Simulation summary

RuNbO4 (C2/m), neutral O vacancy, O-rich
functional: r2SCAN
formation energy: 4.04 eV

Zr₄Cu₃(001) surface (I4/mmm)
functional: r2SCAN
remark: on (001), nearest to Cu
barrier to splitting gaseous H2 in r2SCAN: 0.25 eV
transition-state energy for splitting H2 in r2SCAN: 0.25 eV

Sr₃Sc₄O₉ (R3)
functional: r2SCANh
volume: 13.6 Å³/atom

Sc₂Ti₃Si₄(120) surface (Pnma)
functional: r2SCAN
surface energy: 1.88 J/m2

Sr₃WN₄ (C2/c)
functional: r2SCAN+rVV10
density: 5.57 g/cm³
energy above competing phases: -78 meV/atom
cohesive energy: 5.39 eV/atom

4Ha-tantalum diselenide
functional: rev-vdW-DF2
volume: 21.9 Å³/atom
observed: TaSe2 (P63/mmc): volume 21.67 Å³/atom (diffraction)

Mo₁₆Ni₃₁In (Fmm2), without spin polarization
functional: r2SCAN
volume: 12.2 Å³/atom

Zn₃Mo₂O₉ (P2₁/m)
functional: HSE06
theoretical least direct gap: 4.58 eV
theoretical band gap with spin-orbit coupling: 4.49 eV

TaNiP (Pnma)
functional: HSE06
theoretical band gap: 0.00 eV

Ba2NiWO6 (Fm-3m)
functional: r2SCAN+U
formation energy: -2.62 eV/atom

Tl₅Pb(131) surface (Cmmm)
functional: r2SCAN
work function: 3.74 eV

C15 ZrCo2 (Fd-3m), (100) surface
functional: r2SCAN
work function: 3.73 eV